Calculated properties

TM run on Fr2AgBiBr2Cl4 [I4/mmm, tetragonal] finished: calculated smallest direct gap = 2.778 eV
HSE06 run on MoCu2Al [P4/mmm] finished: volume = 13.4 Å³ per atom
r²SCAN run on magnesium mercury oxide (Mg5HgO6) [P-6m2, hexagonal] finished: volume = 12.4 Å³ per atom
optB86b-vdW run on strontium calcium cobalt silicide (Sr2CaCo3Si6) [C2/m, monoclinic] finished: calculated band gap = 0.00 eV
RPA@r²SCAN run on L11 PtCu [R-3m, rhombohedral] finished: energy of formation = -0.19 eV per atom
r²SCAN run on Al5Y intermetallic [P4/mmm, tetragonal] finished: Drude plasma energy (mean over directions) = 7.103 eV, Drude plasma energy (in the basal plane) = 8.299 eV, Drude plasma energy (along c) = 3.690 eV, resistivity times mean free path, ρλ (mean over directions) = 9.026 10⁻¹⁶ Ω m², resistivity times mean free path, ρλ (in the basal plane) = 6.964 10⁻¹⁶ Ω m², resistivity times mean free path, ρλ (along c) = 22.15 10⁻¹⁶ Ω m²
r²SCAN+rVV10+SOC run on Pb3Hg5S6Se2 [P3m1] finished: volume = 29.2 Å³ per atom
GGA-PBEsol run on Ta3Nb2Zn intermetallic [P4/mmm, tetragonal] (remark: without LO-TO splitting) finished: top optical phonon = 216 cm⁻¹
GGA-PBEsol run on magnesium zinc telluride (MgZnTe2) [I-42d, tetragonal], +0.5% biaxial strain in the (110) plane finished: lowest optical phonon at the zone centre (negative if imaginary) = 51.26 cm⁻¹
GGA-PBEsol run on gallium aluminum phosphide (GaAlP2) [P3m1, trigonal] finished: volume = 20.3 Å³ per atom
GGA-PBEsol run on YTlGeI6 [P312, trigonal] finished: energy of formation = -1.07 eV per atom
MACE-MPA-0 (machine-learned potential) run on ZrAuIn2 intermetallic [P4/mmm, tetragonal] finished: volume = 21.0 Å³ per atom
HSE06 run on CuGePSe [R3m, rhombohedral] finished: volume = 20.5 Å³ per atom
r²SCAN run on scandium gallium copper oxide (Sc2GaCu3O6) [C2/m, monoclinic] finished: volume = 12.2 Å³ per atom
WC run on MgZnGeO4 [Imma] finished: energy of formation = -2.04 eV per atom
LDA run on zirconium(IV) sulfide (ZrS2) [P63mc, hexagonal], +3.6% uniaxial strain along [0001] finished: calculated smallest direct gap = 1.545 eV
HSE06 run on ZnYSn2 intermetallic [P4/mmm, tetragonal] finished: volume = 23.2 Å³ per atom
HSE06 run on Mo6AlGe [Pm-3] finished: longitudinal speed of sound in a polycrystal = 6.858 km/s, transverse speed of sound in a polycrystal = 3.862 km/s, elastic Debye temperature = 520.3 K
optB88-vdW run on W2Ru2CN [Imm2, orthorhombic], on the lattice of Ti2Ru2CN finished: density of states within about 0.2 eV of the Fermi level = 0.624 states/eV per atom
r²SCAN run on hafnium niobium carbide (Hf2NbC3) [P-3m1, trigonal], +0.8% uniaxial strain along [0001] finished: mean transverse strain = -0.163 %
AM05 run on Mg3Al3Sb3SO2 [Cm, monoclinic], on the lattice of Cd3Al3Sb3SO2 finished: density of states within about 0.4 eV of the Fermi level = 0.061 states/eV per atom
WC run on strontium bismuth hafnium oxide (SrBi2HfO6) [R3, rhombohedral], at 6 GPa finished: calculated smallest direct gap = 3.137 eV
LDA run on titanium selenide (Ti2Se) [P63/mmc, hexagonal] finished: volume = 16.6 Å³ per atom [experiment: Ti2Se (Pnnm): volume 16.46 Å³/atom (diffraction)]
GAM run on Mo3N2 [R-3c] finished: calculated band gap = 0.00 eV